Simulation summary

Task: estimate the r2SCAN result for Ca2NF (I41/amd).
Answer: mass per unit volume 3.074 g/cm3, mean nearest-neighbor separation 2.380 Å, unit-cell edge length a 4.878 Å, unit-cell parameter c 10.28 Å and ⟨dNN⟩ (Ca site, 5-fold coordination) 2.430 Å
Experiment gives it a = 4.902, c = 10.516 Å (single crystal, single-crystal diffraction).